{"compound": "kesterite Ag2Se4SiZn", "method": "r2SCAN", "atomic volume [Å³/atom]": 24.1}
{"compound": "HLiO9S2Sr2", "space_group": "P1, #1", "method": "PBEsol", "atomic volume [Å³/atom]": 12.7}
{"compound": "Al16O23", "space_group": "P1, #1", "method": "r2SCAN", "atomic volume [Å³/atom]": 9.6}
{"compound": "B15N16P", "space_group": "Cmc2_1, #36", "method": "HSE06+D3", "atomic volume [Å³/atom]": 9.1}
{"compound": "Ba3PbSn4O12", "space_group": "R3m", "method": "r2SCAN", "atomic volume [Å³/atom]": 14.0}
{"compound": "Be2SnGeP4", "space_group": "I-4", "method": "r2SCAN+rVV10", "atomic volume [Å³/atom]": 18.5}
{"compound": "F6VZn2", "space_group": "P4_2/mnm, #136", "method": "r2SCAN+U", "atomic volume [Å³/atom]": 11.9}
{"compound": "GaHf4N2Pb2", "space_group": "P6_3/mmc, #194", "method": "r2SCAN", "atomic volume [Å³/atom]": 18.8}
{"compound": "MgCdGe2N4", "space_group": "Pc", "method": "HSE06+D3", "atomic volume [Å³/atom]": 12.1}
{"compound": "BMn2", "space_group": "P-3m1, #164", "method": "r2SCAN", "atomic volume [Å³/atom]": 11.2, "experiment": "BMn2 (I4/mcm): volume = 9.29 Å³/atom (diffraction)"}
{"compound": "Ba3Sc4O9", "space_group": "R-3", "method": "r2SCAN", "atomic volume [Å³/atom]": 14.4}
{"compound": "Mg5Sn12GeO30", "space_group": "Amm2", "method": "HSE06", "atomic volume [Å³/atom]": 13.1}
{"compound": "Ba2Pt8Rb", "space_group": "Cm, #8", "method": "r2SCAN", "atomic volume [Å³/atom]": 24.9}
{"compound": "Hf2N4ScSr", "space_group": "C2/m, #12", "method": "r2SCAN", "atomic volume [Å³/atom]": 12.9}
{"compound": "N6NbSr3Zr2", "space_group": "C2/m, #12", "method": "r2SCAN+rVV10", "atomic volume [Å³/atom]": 14.0}
{"compound": "Mo10N15Rb3", "space_group": "Amm2, #38", "method": "r2SCAN", "atomic volume [Å³/atom]": 12.8}